Computed values

r2SCAN predicts that chalcopyrite cadmium silicon arsenide has a theoretical widest gap near the Fermi level of 1.089 eV and a theoretical gap between filled and empty levels of 1.089 eV. Measurements on it find a band gap of 1.55 eV (chalcopyrite, at Γ).
LDA predicts that the neutral Cu_i defect in GaI2 (gallium(II) iodide) (space group C2/m) (supercell size: 24 atoms) has a theoretical widest gap near the Fermi level of 0.358 eV and a theoretical gap between filled and empty levels of 0.000 eV.
r2SCAN predicts that the Sr_Mg defect in α-magnesium sesquicarbide (site fraction 1/16) has a theoretical widest gap near the Fermi level of 1.819 eV and a theoretical gap between filled and empty levels of 1.819 eV.
HSE06 gives F substituting for O (next to 1 Nb) in Li2TaNbO6 (space group Pmm2) (1 in 18) (remark: doubtful: a missing or small moment may come from starting with too little spin, or none) a theoretical widest gap near the Fermi level of 3.219 eV, a theoretical gap between filled and empty levels of 0.000 eV, a net spin moment of the cell of 0.000 μB and a largest spin moment on one atom of 0.000 μB.
r2SCAN gives the P_Zn defect (site 1 of 2) in Zn3V2O8 (zinc orthovanadate) (space group Cmce) (site fraction 1/6) a theoretical widest gap near the Fermi level of 1.626 eV and a theoretical gap between filled and empty levels of 0.000 eV. Experimentally, undoped Zn3V2O8 (Cmce) has a band gap of 2.96 eV (powder, UV-vis absorption edge with integrating sphere).
TASK predicts that 3R beta-CuCNS (space group R3m) has a theoretical widest gap near the Fermi level of 2.744 eV and a theoretical gap between filled and empty levels of 2.744 eV. When it is measured, the optical gap is 3.6 eV (β, p-type, absorption edge at 345 nm, diffuse reflectance).
PBE0 gives the Au_Cd defect (site 1 of 3) in ordered Mg0.25Cd0.75S (space group P3m1) (site fraction 1/12) (remark: doubtful: a missing or small moment may come from starting with too little spin, or none) a theoretical widest gap near the Fermi level of 1.970 eV, a theoretical gap between filled and empty levels of 0.000 eV, a net spin moment of the cell of 0.000 μB and a largest spin moment on one atom of 0.000 μB.
HSE06 predicts that the neutral H_i defect in ordered Ga2Ge0.5Si0.5O5 (space group P-1) (supercell size: 32 atoms) has a theoretical widest gap near the Fermi level of 4.454 eV and a theoretical gap between filled and empty levels of 0.000 eV.
LDA gives the neutral Hf_Zr defect (site 2 of 2) in ordered Hf0.25Zr0.5Ti0.25S2 (space group Cm) (supercell size: 24 atoms) a theoretical widest gap near the Fermi level of 0.394 eV and a theoretical gap between filled and empty levels of 0.394 eV.
HSE06 predicts that PbCd2Te3 (space group Pmn21) has a theoretical widest gap near the Fermi level of 1.827 eV and a theoretical gap between filled and empty levels of 1.827 eV.
DD-r²SCANH predicts that Li2ZnGeS4 (space group Pc) has a theoretical widest gap near the Fermi level of 4.624 eV and a theoretical gap between filled and empty levels of 4.624 eV. In the lab, it shows a band gap of 3.49 eV (β, monoclinic).
PBEsol gives CsCdCl2Br (space group P4/mmm) a theoretical widest gap near the Fermi level of 1.235 eV and a theoretical gap between filled and empty levels of 1.235 eV.
r²SCAN+rVV10 gives ScNiAlO4 (space group Imma) (remark: not the ground state) a theoretical widest gap near the Fermi level of 2.431 eV and a theoretical gap between filled and empty levels of 2.431 eV.
HSE06 gives Fe substituting for Be in BeO (space group P42/mnm) (1 in 16) (remark: doubtful) a theoretical widest gap near the Fermi level of 4.213 eV. Experimentally, undoped BeO (P63mc) has a band gap of 10.6 eV.
r²SCAN+D4 gives the I_Te defect (next to 3 Mg and 1 Zn) in MgZn2SeTe2 (space group P3m1) (site fraction 1/18) a theoretical widest gap near the Fermi level of 1.157 eV and a theoretical gap between filled and empty levels of 0.000 eV.
WC predicts that the neutral Cs_i defect in Cs2Cu3HfF12 (space group R-3m) (supercell size: 36 atoms) (remark: not the ground state) has a theoretical widest gap near the Fermi level of 2.855 eV and a theoretical gap between filled and empty levels of 0.000 eV.
CAM-B3LYP gives a neutral I vacancy (site 2 of 2) in CuGaCl2I2 (space group P1) (36-atom cell) a theoretical widest gap near the Fermi level of 4.316 eV, a theoretical gap between filled and empty levels of 4.316 eV, a net spin moment of the cell of 1 μB and a largest spin moment on one atom of 0.323 μB.
HSE06 gives Ga3Al5As8 (space group Cm) a theoretical widest gap near the Fermi level of 1.878 eV and a theoretical gap between filled and empty levels of 1.878 eV.
HSE06+D3(BJ) gives the P_Se defect (site 7 of 9) in ordered HfS0.2Se1.8 (space group P1) (site fraction 1/18) a theoretical widest gap near the Fermi level of 0.949 eV and a theoretical gap between filled and empty levels of 0.000 eV.
optB88-vdW predicts that the Hf_Ca defect in ilmenite-type calcium tin oxide (site fraction 1/6) has a theoretical widest gap near the Fermi level of 1.169 eV and a theoretical gap between filled and empty levels of 0.555 eV. In experiments on undoped CaSnO3 (R-3), the band gap is 4.4 eV (powder, optical absorption).
HSE06 predicts that the Mn_Fe defect in KFeO2 (potassium ferrite) (space group I-42d) (site fraction 1/8) has a theoretical widest gap near the Fermi level of 3.278 eV, a theoretical gap between filled and empty levels of 3.278 eV, a net spin moment of the cell of 1 μB and a largest spin moment on one atom of 3.893 μB.
DD-r²SCANH predicts that a neutral O vacancy (6-fold site) in Ca2MnO4 (space group Cmce) (28-atom cell) (remark: not the ground state) has a theoretical widest gap near the Fermi level of 0.644 eV, a theoretical gap between filled and empty levels of 0.000 eV, a net spin moment of the cell of 14 μB and a largest spin moment on one atom of 3.515 μB.
TASK gives ordered Ga0.75Al0.25P0.5As0.5 (space group Amm2) a theoretical widest gap near the Fermi level of 2.146 eV and a theoretical gap between filled and empty levels of 2.146 eV.
PBEsol0 predicts that the neutral V_F defect (site 1 of 2) in NbS2F2 (space group P-1) (supercell size: 30 atoms) (remark: doubtful) has a theoretical widest gap near the Fermi level of 2.203 eV.